Computed values

When a sheet of ReTe2 is calculated with DFT (PBE), the work function φ is 3.87 eV. When Ge$_{2}$BiInS$_{5}$ (space group #156) is calculated with rVV10, the cell volume per atom is 23.5 A^3/atom. We ran GFN1-xTB (tight binding) on Sn4Ge7Si (space group P3m1) and found that its minimum optical phonon frequency ω$_{min}$ at the Γ point (imaginary modes negative) is 21.59 cm^-1. When ordered AlAs$_{0.5}$Sb$_{0.5}$ (space group #156) is calculated with hybrid DFT (HSE06), the calculated direct band gap is 0.911 eV. We ran DFT (PBE) on cubic PbHfO3 (space group Pm-3m) and found that its calculated band gap is 2.39 eV. In experiments on PbHfO3 (perovskite, Pbam), the band gap is 3.4 eV (optical measurement). We ran DFT (PBE) on ordered Ge$_{1.5}$Si$_{1.5}$N$_{4}$ (space group #9) (+3% isotropic strain within the (010) plane) and found that its effective mass of electrons is 0.34 m0. When a sheet of VWS2Se2 is calculated with MS2, the calculated band gap is 0.00 eV. We ran DFT (PBEsol) on PtCoB2 (space group Pmn21) and found that its calculated band gap is 0.00 eV.